DFT results

Task: estimate the SevenNet-0 (machine-learned potential) result for tetragonal CoNiSi4 (space group P4/mmm, #123) (biaxially strained by -3% in the (001) plane).
Answer: cell volume per atom 13 Å^3/atom

Q: What does DFT-PBE give for monoclinic KFeCr2O8 (space group C2/m, #12)?
A: The cell volume per atom is 16 Å^3/atom.

Q: What does DFT-PBEsol give for rhombohedral Li2TaNbO6 (space group R-3, #148)?
A: The hole effective mass mh* harmonically averaged over directions is 1.797 m_0, the isotropic shear modulus μ (Hill approximation) is 99.41 GPa, the Hill-averaged Young's modulus is 243.9 GPa, the elastic stiffness coefficient c11 is 270.3 GPa and the elastic stiffness coefficient c12 is 51.69 GPa.

Task: estimate the DFT (r2SCAN) result for monoclinic chromium(II) fluoride (space group P21/c, #14) (+0.75% strain applied along the [100] axis).
Answer: cell volume per atom 13 Å^3/atom
When unstrained CrF2 (P21/c) is measured, the volume is 12.96 Å³/atom (diffraction).

Q: What does PBE0@PBE give for WSe2 (space group P63/mmc) (on the lattice of WS2)?
A: The calculated band gap is 1.6 eV.
When unstrained WSe2 (P63/mmc) is measured, the band gap is 1.2 eV (indirect).

Task: estimate the PET-OMat-S+D3(BJ) (machine-learned potential) result for Hf5S2Se8 (space group P-3m1) (+3% biaxial strain in the (0001) plane).
Answer: elastic strain energy 18.31 meV/atom and average in-plane stress (tensile positive) 3.925 GPa

Q: What does PW91 give for cubic VMnNiSi (space group F-43m, #216) (at 16 gigapascals)?
A: The electronic density of states near the Fermi level (within about 0.2 eV) is 1.205 states/eV per atom, the average Fermi velocity is 1.893 10⁵ m/s, the spin polarisation of the electronic states near the Fermi level is 10.29 % and the maximum atom-resolved spin moment is 0.357 μ_B.

Task: estimate the DFT-PBEsol result for Ta2VN3 (space group P-6) (+1.6% uniaxial strain along [1-100], other dimensions held).
Answer: elastic strain energy 4.218 meV/atom and uniaxial stress (tension positive) 8.055 GPa

Q: What does WC give for cubic PtNiSi (space group F-43m, #216)?
A: The electronic density of states near the Fermi level (within about 0.2 eV) is 0.623 states/eV per atom and the average Fermi velocity is 6.545 10⁵ m/s.

Q: What does vdW-DF-C09 give for tetragonal tungsten trioxide (space group P4/ncc, #130) (at 8 gigapascals) (remark: without LO-TO splitting)?
A: The highest-frequency Γ mode without LO–TO splitting is 1089 cm^-1.

Q: What does DFT-PBE give for trigonal Ga3AlN4 (space group P3m1, #156)?
A: The frequency of the lowest Γ-point optical mode (negative values denote imaginary frequencies) is 108.5 cm^-1, the average high-frequency dielectric constant is 5.536, the directionally averaged long-wavelength refractive index is 2.353 and the double refraction (ne − no) is 0.035.

Q: What does PET-OMat-S (machine-learned potential) give for monoclinic InGa4AlP6 (space group Cm, #8)?
A: The cell volume per atom is 22 Å^3/atom.